PET-OMAD-S (machine-learned potential) predicts that HfTiNbN3 (space group P3m1) has an elastic stiffness coefficient c44 of 196.1 GPa, a maximum zone-centre phonon frequency ω_max of the modelled cell of 571.3 cm^-1, an isotropic Poisson ratio (VRH) of 0.279, a longitudinal sound velocity vl (polycrystalline) of 6.984 km s⁻¹, a transverse sound velocity vt of the polycrystalline aggregate of 3.870 km s⁻¹ and a Debye temperature derived from elastic moduli of 587.7 K.
PBE0@PBE gives a sheet of BiSbSe2Te (two layers, turned 180°, Se over Sb) an E_vac − E_CBM of 4.22 eV.
PBE+D3(BJ) gives a 2D sheet of Zn2PI (parallel-stacked bilayer, I on top of I) (remark: doubtful) an ionization potential (IP) of 4.44 eV.
LDA gives a sheet of Al2PbGeI2 (remark: doubtful) a work function φ of 4.16 eV.
PET-OMat-S (machine-learned potential) gives MnPtSe2 (space group Pmma) (remark: doubtful: it relaxed to a cell whose proportions differ from the given one's by over 8%) an incompressibility of 42 GPa.
GGA-PBE gives Al2MnNi (space group P4/mmm) a net magnetic moment μ of 0.54 μ_B/atom. Experiment gives Ni0.5Mn0.5Al (alloy, Pm-3m) a saturation moment per atom of 0.385 μB (4 K, vibrating sample magnetometry).
PET-OMAD-S (machine-learned potential) gives AlAs a Hill-averaged shear modulus GH of 36.54 GPa, a Young's modulus (Voigt–Reuss–Hill average) of 92.86 GPa, an elastic stiffness coefficient c11 of 99.77 GPa, an elastic stiffness coefficient c12 of 51.28 GPa and an elastic stiffness coefficient c44 of 48.12 GPa. Experiment gives it a shear modulus of 44 GPa, a Young's modulus of 116 GPa, a C11 of 120 GPa, a C12 of 57 GPa (zincblende, 298 K) and a C44 of 57 GPa (zincblende, 298 K).
PBE+D3(BJ) gives a sheet of ScSbSe2Te (two layers, parallel, Te over Se) (remark: doubtful) an E_vac − E_CBM of 3.90 eV.
HSEsol predicts that a 2D sheet of In2S3 has an ionization potential (IP) of 7.53 eV.
GGA-PBEsol predicts that Mn2NiCuBi2 (space group P-4m2) has an electronic density of states near the Fermi level (within about 0.4 eV) of 0.356 states/eV per atom, a spin polarisation near the Fermi level of -2.26 % and a maximum atom-resolved spin moment of 3.898 μ_B.
revTPSS predicts that a 2D sheet of HfSe2 (bilayer, 180° twist, Se on top of Hf) has a calculated E_gap of 0.45 eV.
GGA-PBEsol predicts that HfSi2C3 (space group P6_3mc) has an average electron effective mass of 0.66 m₀.
optB88-vdW gives a 2D sheet of InS (2L, θ = 180°, S atop S) an ionization potential (IP) of 6.48 eV.
MACE-MPA-0 (machine-learned potential) predicts that Bi2O2S (space group I4/mmm) has a formation enthalpy of -1.10 eV atom⁻¹.
GGA-PBE predicts that Fe2CoAu (space group Pmmm) has a mean atomic volume of 13.3 Å³ per atom.
MS2 predicts that CsSnCl2Br perovskite (space group P4/mmm) has a mean atomic volume of 36.1 Å³ per atom.
r2SCAN+D3(BJ) gives a sheet of PbI2 an ionization potential (IP) of 6.65 eV.
WC gives RuPtNi2Si4 (space group Pm) ((1,1) superlattice) (remark: doubtful: the average over energy may be far from the value at the Fermi level itself, and can even change the other way) an electronic density of states near the Fermi level (within about 0.4 eV) of 0.329 states/eV per atom.
vdW-DF-cx predicts that Ni4SiGe3 (space group Pm) has a formation enthalpy of -0.33 eV atom⁻¹.
r²SCAN predicts that ErThAu2 (space group Pmma) ((1,1) superlattice) (remark: doubtful: it includes the strain energy of another functional's geometry) has a formation enthalpy of -0.82 eV atom⁻¹.
GGA-PBEsol predicts that HfZnCd (space group Imma) (1 + 1 superlattice) has a mean nearest-neighbour (NN) distance of cadmium for a coordination number of 6 of 2.686 Å.
LAK gives TiSnSe4 (space group I-4) ((1,1) superlattice) a hole conductivity effective mass (directional harmonic mean) of 0.618 m₀.
PET-OMat-S (machine-learned potential) predicts that ordered CaMgAsI0.5Br0.5 (space group Pmm2) ((1,1) superlattice) has a Hill-averaged shear modulus GH of 5.99 GPa and a Young's modulus (Voigt–Reuss–Hill average) of 16.55 GPa.
GGA-PBEsol predicts that MnCo2Ni (space group P3m1) has a formation enthalpy of 0.02 eV atom⁻¹.